| Formula | Symmetry | System | Functional | Remark | Calculated band gap [eV] | experiment |
|---|---|---|---|---|---|---|
| GaGe₃C₃N | Pm | - | B3PW91 | - | 3.33 | - |
| Al₂BeTe₃Se | P1 | - | HSE06 | - | 2.45 | - |
| GaMg | P6̄m2 | - | HSE03 | - | 0.00 | - |
| ZrIr2As2 | I4/mmm | on the lattice of ZrCo2As2 | MS-PBEl | - | 0.00 | - |
| PdCu3 | Cmcm | on the lattice of PdZn3 | SG4 | - | 0.00 | unstrained PdCu3 (Fm-3m): band gap 0 eV (a metal, no gap) |
| Ga₂AlAg₃O₆ | C2/m | - | QSGW | - | 3.14 | - |
| rhombohedral CuLaO₃ | - | - | r²SCAN+D3(BJ) | - | 0.00 | - |
| ordered Mg₀.₇₅Zn₀.₂₅O | Cmmm | ε_biax = -2% in the (001) plane | GW (G0W0 from HSE06) | - | 6.75 | - |
| Au₃PtRu₂V₂ | Fmmm | - | r2SCAN | doubtful | 0.00 | - |
| TiCdO₃ | R3c | - | evGW0@r²SCAN | - | 4.19 | TiCdO3 (Pnma): band gap 2.8 eV (powder, diffuse reflectance) |
| ordered Si₀.₅Ge₀.₅O₂ | Cc | ε_biax = +1.6% in the (001) plane | r²SCAN-L | - | 4.82 | - |
| ordered Cs₀.₅Rb₀.₅AuTeSe₂ | C2 | - | HSE06 | - | 1.76 | - |
| CH2ClF | P21 | - | HSE06+D3 | - | 7.96 | - |
| wurtzite MgTe | - | - | WC | - | 2.36 | band gap 3.49 eV (β, wurtzite, direct) |
| Hf2NbAs | P4/mmm | - | HSE06 | - | 0.00 | - |
| Rb2KIrF6 | Fm-3m | - | HSE06 | - | 4.66 | - |
| AlBN₂ | P4̄m2 | at p = 6 GPa | HSE06 | - | 3.94 | - |
| Ga₃La | Pmmn | - | HSE12s | - | 0.00 | - |
| MgCsP | P4/nmm | - | HSE06 | - | 2.04 | - |
| SiSe | P1̄ | - | HSE06+D3(BJ) | doubtful | 0.34 | - |
| ordered SnS₀.₂₅Se₀.₂₅Te₀.₅ | R3m | - | HSE06 | - | 0.39 | - |
| Mg2Si2PSb3 | C2 | - | HSE06 | - | 1.39 | - |
| Cu₂BaSi | R3̄m | - | PBEsol | - | 0.00 | - |
| 2H-GaP | - | ε_biax = -1.5% in the (101̄0) plane | M06-SX | - | 2.02 | GaP (P63mc): band gap 2.19 eV (nanostructure, film, 10 K, photoluminescence excitation) |